First-principles data

Compound  Symmetry  System  measured  Method  Remark  Computed lowest direct band-gap energy E_dir [eV]
tetragonal MgYNO  P4/mmm, No. 123  -  -  DFT (PBEsol)  -  0.968
orthorhombic Zn3Cd2In2S8  F222, No. 22  -3.6% biaxial strain in the (001) plane  -  r2SCAN+SOC  -  1.710
orthorhombic MgCd2HgSe4  Amm2, No. 38  -  -  r2SCAN+D3(BJ)  -  0.828
trigonal RbLiZrF6  P312, No. 149  on the lattice of CsLiZrF6  -  r2SCAN+D3(BJ)-ATM  -  7.864
AlNbO4  Pnc2  -  -  HSE06 hybrid DFT  -  4.883
YSc2GaN4  Cmmm  -  -  HSE06 hybrid DFT  -  1.556
hexagonal ThTlInF6  P-6, No. 174  -  -  DD-PBE0  -  4.342
rhombohedral RbTlSn2Cl6  R3, No. 146  -  -  DD-RSH-CAM+SOC  -  3.757
zircon-type ScVO4  I4_1/amd, No. 141  -  optical gap 3.49 eV (77 K, lowest band of the luminescence excitation spectrum)  r2SCAN meta-GGA  -  3.017
cubic InVO4  F-43m, No. 216  -  -  rMGGAC  doubtful: the run may have ended in a false, metastable or unconverged electronic or spin state  4.238
tetragonal Li2SrTiO4  I-42m, No. 121  on the lattice of Li2BaTiO4  -  sX-LDA  -  6.621
tetragonal MgAg2SnTe4  I-4, No. 82  -  -  HISS  -  1.368
MgCdZn2Se2S2  C2  -1.5% biaxial strain in the (001) plane  -  DFT-LDA  -  1.434
orthorhombic Mg5SSe4  Immm, No. 71  -  -  r2SCAN-L  -  2.316
orthorhombic Pb3Sn2Se5  Immm, No. 71  -  -  r2SCAN meta-GGA  doubtful: the gap is so narrow that the bands may be crossed or inverted  0.143
Ga3Al2PAs4  R3m  on the lattice of In3Al2PAs4  -  HSE06 hybrid DFT  -  0.883
Ge7S5SeTe  R3m  -  -  HSE06 hybrid DFT  -  0.486
Sn3PtS4Se4  P3m1  -  -  DD-r2SCANH  -  1.977
Sn2Zn2S3Se  P3m1  -  -  HSE06 hybrid DFT  -  1.496
rhombohedral Fr4ZnSb2  R-3m, No. 166  -  -  B1WC  -  1.561
tetragonal LiZn2AlSe4  I-4, No. 82  -  -  DD-RSH-CAM  -  3.643
rhombohedral RbYIn2F6  R3, No. 146  at 1.5 GPa  -  DFT (PBEsol)  -  3.186
tetragonal K2Li2SSe  P4mm, No. 99  -  -  BLYP  -  2.768
rhombohedral BeZnTe2  R3m, No. 160  +4.5% biaxial strain in the (0001) plane, other dimensions held  -  DD-PBE0  -  2.303